Computed values

| Compound | Space group | Case | Method | Result | lab value |
|---|---|---|---|---|---|
| Sb | Pm-3m | - | DFT-r2SCAN | V/N 29.4 A^3/atom | volume = 31.55 Å³/atom (diffraction) |
| marcasite-type OsP2 | Pnnm | +1% uniaxial strain along [100] | GW (G0W0@PBE) | calculated direct band gap 1.267 eV | - |
| Nb5MoC3B3 | P3m1 | - | DFT-r2SCAN | mean density of states in a window of roughly ±0.4 eV centred on EF 0.417 states/eV per atom | - |
| MgS | F-43m | - | SCAN | V/N 22.4 A^3/atom | MgS (Fm-3m): volume = 17.61 Å³/atom (diffraction) |